formula	space group	system	measured	functional	remark	result
Zn2SSe	I-42m, #121	-	-	HSE06@PBE	-	calculated bandgap 2.78 eV
SmAgGa3	I-4m2	-	-	DFT (PBE)	-	density 7.492 g cm⁻³; avg. NN distance rNN 2.714 Å; cell parameter a 4.338 Å; lattice parameter c 11.01 Å; mean Ag-site bond distance (CN = 4) 2.642 Å
PbMnCl2I2	-	two-dimensional crystal	-	r2SCAN meta-GGA	-	net magnetic moment μ 0.83 μB/atom
lanthanum scandium nitride (La3ScN)	Pm-3m, #221	-	-	MACE-MPA-0 (machine-learned potential)	-	frequency of the lowest Γ-point optical mode (negative values denote imaginary frequencies) 56.08 cm⁻¹
barium yttrium bismuth oxide (Ba2YBiO6)	Fm-3m, #225	with the lattice vectors of Ba2YNbO6	-	DFT (PBEsol)	without LO-TO splitting	highest-frequency Γ mode without LO–TO splitting 779 cm⁻¹
PtCu3 intermetallic	C2/m, #12	+2.25% [100]/[010] shear strain	-	DFT (PBEsol)	-	avg. NN distance rNN 2.527 Å; min. Pt–1NN distance 2.571 Å; maximum first-shell Pt–neighbour separation r_max 2.719 Å
iron nickel arsenide (Fe3NiAs4)	Pm, #6	-	-	DFT (PBEsol)	-	avg. 1NN shell distance (As site) 2.452 Å
copper indium fluoride (CuInF4)	R-3m, #166	-	-	DFT (PBE)	-	density 5.462 g cm⁻³; avg. NN distance rNN 2.216 Å; cell parameter a 3.854 Å; lattice parameter c 18.03 Å; mean In-site bond distance (CN = 8) 2.245 Å
Al4As3Sb	P3m1, #156	-	-	DFT (PBEsol)	-	harmonic average of the effective mass of holes over crystal directions 0.262 m_e; Hill shear modulus 34.61 GPa; Young's modulus (Voigt–Reuss–Hill average) 88.40 GPa; C11 116.8 GPa; C12 45.08 GPa
Nb3V3GaGe	R3	-	-	DFT-LDA	-	average DOS within approximately ±0.2 eV of the Fermi level 1.569 states/eV per atom
tantalum niobium phosphide (TaNbP2)	Imm2, #44	ε_biax = -1.2% in the (010) plane	-	DFT (PBE)	-	maximum first-shell Ta–neighbour separation r_max 2.537 Å; strain component in the direction normal to (010) 1.062 %
Co	Fm-3m	-	C12 = 160 GPa (298 K), C44 = 92 GPa (298 K); Co (cubic close-packed (fcc), nanocrystalline, Fm-3m): ordered moment = 1.8 μB (film, 21.6 nm, for Co, 300 K, SQUID magnetometry)	DFT (PBE)	-	C12 174.7 GPa; C44 148.5 GPa; largest local spin magnetic moment μ_spin 1.665 μ_B